Rh5InAl4 (space group P4/mmm) by PET-OMat-S (machine-learned potential) -> K0 175 GPa
NiGaO3 (space group R-3, #148) by DFT-HSE06 (remark: doubtful: the run may have ended in a false, metastable or unconverged electronic or spin state) -> calculated energy band gap 0.00 eV
LaNi2Al5 (space group Immm, #71), (010) surface plane, 7.0 Å film by HSE12s+SOC -> calculated energy band gap 0.00 eV
AgCNS (space group C2/c) by DFT-r2SCAN (remark: doubtful: it relaxed to a cell whose proportions differ from the given one's by over 8%) -> calculated widest DOS gap near the Fermi level EF 2.699 eV, calculated ε(lowest unoccupied) − ε(highest occupied) 2.699 eV; vs measured: AgCNS (C2/c): band gap = 3.4 eV (powder, nanostructure, diffuse reflectance)
MgYAu4Zn2 (space group R-3m, #166), (11-20) surface plane, 6.7 Å film by DFT-HSE06 (remark: doubtful: it includes the strain energy of another functional's geometry) -> E_surf 0.99 J/m2
TaIrCo4 (space group F-43m, #216), Fe_Co center, 1 in 16 by PET-OMat-S (machine-learned potential) -> energy of substitution -0.07 eV
LaY2Mn4Sn4 (space group Immm, #71) by PET-OMat-S (machine-learned potential) -> atomic volume 22.9 Å^3/atom
Cs2Se (space group Fdd2, #43), (010) surface plane, 14.4 Å film by HISS -> conduction band minimum below the vacuum level 0.66 eV
Rb2YScS4, (11-20) film, about 8 Å thick, with Na for the outermost Rb by DFT-HSE06 -> ionization energy 5.00 eV
TiNbNi2Zn2, (10-10) surface slab, about 15 Å thick by SG4 -> workfunction 4.73 eV
Fe2Ni7 (space group P-31m), Pd substituting for Ni (next to 6 Fe and 6 Ni), 1 in 21 by BEEF-vdW (remark: doubtful: it includes the strain energy of another functional's geometry) -> energy of substitution 0.33 eV
NpS (space group Pm-3m), neutral S vacancy, 32-atom cell, Np-rich by DFT (LDA) (remark: doubtful: it includes the strain energy of another functional's geometry) -> energy of formation 2.43 eV
Zr7P4 (space group P-1, #2), S_P center (site 4 of 4), 1 in 16 by r²SCAN+D3(BJ) -> energy of substitution -0.17 eV
K2BaMnV2O8 (space group P-3m1), neutral O vacancy (5-fold site), 28-atom cell by B3LYP -> calculated widest DOS gap near the Fermi level EF 2.529 eV, calculated ε(lowest unoccupied) − ε(highest occupied) 2.529 eV, M_tot per cell 10 μB, largest atomic spin magnetic moment 4.383 μB
Mg4ScSe5 (space group I4/mmm, #139) by DFT-HSE06 -> density of states within about 0.4 eV of the Fermi energy 0.190 states/eV per atom
ZrMo2Ga4 (space group I4/mmm, #139) by DFT-r2SCAN -> atomic volume 16.1 Å^3/atom